Computed values

We ran DFT (r2SCAN) on HfWO4 (space group C2/m) and found that its volume is 13.4 Å³ per atom. When tetragonal Ta-W compound Ta5W3 (space group #123) (ε_[001] = -2.4%, uniaxial) is calculated with PET-OMAD-S (machine-learned potential), the volume is 16.7 Å³ per atom. When tetragonal V2KS2O (space group #123) (under biaxial strain of +0.8% in the (001) plane) is calculated with PET-OMat-S (machine-learned potential), the volume is 19.4 Å³ per atom. We ran hybrid DFT (HSE06) on cubic LiNbRuGe (lithium niobium ruthenium germanide) (space group #216) and found that its volume is 13.9 Å³ per atom. When triclinic C8H12O4 (space group #2) is calculated with r2SCAN+D3(BJ), the volume is 7.9 Å³ per atom. In the lab, it shows a volume of 8.83 Å³/atom (296 K, diffraction). We ran GFN1-xTB (tight binding) on hexagonal TiC (titanium carbide) (space group #187) and found that its volume is 10.5 Å³ per atom. In the lab, TiC (Fm-3m) shows a volume of 10.13 Å³/atom (diffraction). When trigonal TiCrAlC (titanium chromium aluminum carbide) (space group #164) is calculated with PET-OMat-S (machine-learned potential), the volume is 12.5 Å³ per atom. We ran DFT-PBEsol on Y3Se2 (space group R-3m) and found that its volume is 25.5 Å³ per atom.